DFT results

compound & space group & system & method & remark & result & observed \\
\hline
AlGaSe$_3$ & Cc & - & WC & doubtful & m$_e$* 0.23 m_e & - \\
CsRbAu$_2$O$_4$ & Amm2 & under 2 GPa & SevenNet-0 (machine-learned potential) & - & volume 22 Å³/atom & - \\
Fe2P-type Pd$_2$Ge & - & (0001) plane strained biaxially by -3% & MS-B86bl & - & DOS within ~0.2 eV of E$_F$ 0.220 states/eV per atom; strain energy per atom 16.95 meV atom⁻¹; average in-plane stress (tensile positive) -5.458 GPa & - \\
Pd$_3$In & Pm$\bar{3}$m & under uniaxial strain of -1% in the [001] direction & DFT (LDA) & - & volume 15 Å³/atom & - \\
FePdPt2 & P4/mmm & +0.75% uniaxial strain along [110] & DFT-PBEsol & - & DOS within ~0.2 eV of E$_F$ 1.070 states/eV per atom; maximum site-projected spin moment 3.253 μB; strain energy per atom 0.718 meV atom⁻¹; tension-positive uniaxial stress 2.001 GPa & - \\
La$_4$O$_2$TeS$_3$ & Cm & - & DFT-PBEsol & - & volume 23 Å³/atom & - \\
InZr$_3$ & I4/mmm & - & MS-B86bl & - & theoretical band-gap energy 0.0 eV & - \\
CuAlSe2 & P3m1 & - & HSEsol & - & theoretical band-gap energy 0.2 eV & CuAlSe2 (I-42d): band gap = 2.67 eV (295 K) \\
CsCl-type rhodium aluminide & - & under uniaxial strain of -2% in the [110] direction & r2SCAN+D3(BJ) & - & DOS within ~0.2 eV of E$_F$ 0.267 states/eV per atom; average Fermi velocity 5.767 10⁵ m/s; strain energy per atom 5.160 meV atom⁻¹; tension-positive uniaxial stress -6.258 GPa & - \\
BeZn4SeTe4 & Imm2 & +1% biaxial strain in the (100) plane & DFT-PBEsol & - & wavenumber of the lowest-lying optical phonon at the Brillouin zone centre (negative if imaginary) 44.21 cm^-1 & - \\
Be$_2$TeO & Cmmm & - & DFT-r2SCAN & - & energy at which optical absorption first reaches 10 per micrometre 3.711 eV; reflectance R at λ = 589 nm 18.53 %; n at 589 nm 2.508; extinction coefficient k at 589 nm 0.088; n at 193 nm 2.528; extinction coefficient k at 193 nm 1.999 & - \\
ScY$_2$Ga$_2$N$_5$ & R3m & - & MACE-MPA-0 (machine-learned potential) & - & volume 15 Å³/atom & - \\
Sc$_3$InN$_4$ & Pm$\bar{3}$m & - & DFT-r2SCAN & - & a-axis lattice constant 4.554 Å; theoretical density 5.376 g/cm³; average nearest-neighbor distance 2.277 Å; minimum first-shell distance around N 2.277 Å; longest N bond length in the first coordination shell 2.277 Å & - \\
RbLaPbF6 & P3 & - & r2SCAN+rVV10 & - & volume 16 Å³/atom & - \\
Ni$_5$GeGa & P4/mmm & - & AM05 & - & heat of formation -0.2 eV/atom & - \\
AlB$_2$N$_2$P & I$\bar{4}$m2 & - & DFT-PBEsol & - & bulk modulus B$_0$ 217 GPa & - \\
WO$_3$ (tungstic oxide) & Pm$\bar{3}$m & strained +4.5% in shear between [001] and [110] & GLLB-SC & - & theoretical lowest direct band-gap energy E$_{dir}$ 2.987 eV & unstrained WO3 (P21/c): smallest direct gap = 3.5 eV (direct optical gap, photoelectrochemical) \\
BaSrIn & F$\bar{4}$3m & - & DFT-PBEsol & - & elastic modulus C$_{44}$ 7.39 GPa; Drude plasma energy ħω_p averaged over directions 2.271 eV; directionally averaged resistivity–mean free path product 27.73 10⁻¹⁶ Ω m²; Poisson's ratio (Voigt–Reuss–Hill average) 0.291; aggregate compressional wave velocity V$_P$ 2.771 km/s; v$_t$ (polycrystal) 1.505 km/s & - \\
SrCaNBr & R3m & - & DFT-PBEsol & - & n$_∞$ (orientational average) 2.271; optical anisotropy Δn (n$_e$ − n$_o$) -0.045 & - \\
GeBiTe$_2$Se & C2 & (001) plane strained biaxially by +1% & r2SCAN+D3(BJ) & - & wavenumber of the lowest-lying optical phonon at the Brillouin zone centre (negative if imaginary) 25.56 cm^-1 & - \\
FeB & Cmcm & +6.75% shear strain between [100] and [001] & DFT (LDA) & - & DOS within ~0.2 eV of E$_F$ 0.819 states/eV per atom; average Fermi velocity 2.697 10⁵ m/s; spin polarisation in the vicinity of the Fermi level -46.26 %; maximum site-projected spin moment 1.389 μB; strain energy per atom 25.76 meV atom⁻¹; shearing stress (τ) 16.10 GPa & unstrained FeB (Pnma): ordered moment = 1.1 μB (for Fe, 4 K, magnetisation) \\
antiperovskite La$_3$AlC & - & - & r2SCAN-L & - & theoretical band-gap energy 0.0 eV & - \\
YZrF$_6$ & Fm$\bar{3}$m & uniaxial ε_[110] = +1.5%, ε$_⊥$ = 0 & DFT (LDA) & - & DOS within ~0.2 eV of E$_F$ 0.914 states/eV per atom & - \\
MgSiAs$_2$ (magnesium silicon arsenide) & Pna2$_1$ & - & MACE-MPA-0 (machine-learned potential) & - & volume 24 Å³/atom & - \\
InGa$_3$S$_4$Te$_2$ & Cm & - & DFT-r2SCAN & - & heat of formation -0.7 eV/atom & - \\
CdZn$_2$Te$_3$ & Cc & (001) plane strained biaxially by -0.75% & bond-order (force field) & - & strain energy per atom 0.982 meV atom⁻¹; average in-plane stress (tensile positive) -0.726 GPa & - \\
CaNiPt$_2$Al$_2$ & Cmmm & - & MACE-MPA-0 (machine-learned potential) & - & G$_H$ 61.08 GPa; Hill Young's modulus E$_H$ 155.4 GPa; max. Γ phonon freq. (computed cell) 333.8 cm^-1; mixing energy relative to CaNi$_3$Al$_2$ and CaPt$_3$Al$_2$ in the P6/mmm structure -49.39 meV atom⁻¹; Poisson's ratio (Voigt–Reuss–Hill average) 0.272; aggregate compressional wave velocity V$_P$ 4.700 km/s & - \\
BaTiN2 & I-42d & at 10 GPa & DFT-r2SCAN & - & relative change in volume ΔV/V$_0$ -8.390 % & - \\
MgSO$_4$ (magnesium sulphate) & Cmcm & under 7.5 GPa & PET-OMAD-S (machine-learned potential) & - & G$_H$ 65.78 GPa; Hill Young's modulus E$_H$ 163.7 GPa; Poisson's ratio (Voigt–Reuss–Hill average) 0.244; aggregate compressional wave velocity V$_P$ 7.694 km/s; v$_t$ (polycrystal) 4.475 km/s; Debye characteristic temperature from elastic data 682.9 K & - \\
IrSnSe$_4$ & C2/m & (100) plane strained biaxially by -0.8% & vdW-DF-cx & - & volume 23 Å³/atom & - \\
Au$_3$C & R$\bar{3}$m & - & DFT-PBEsol & - & volume 19 Å³/atom & - \\
K$_2$ThSnSeS$_3$ & Pm & - & DFT-r2SCAN & - & mean high-frequency relative permittivity 5.560; n$_∞$ (orientational average) 2.358 & - \\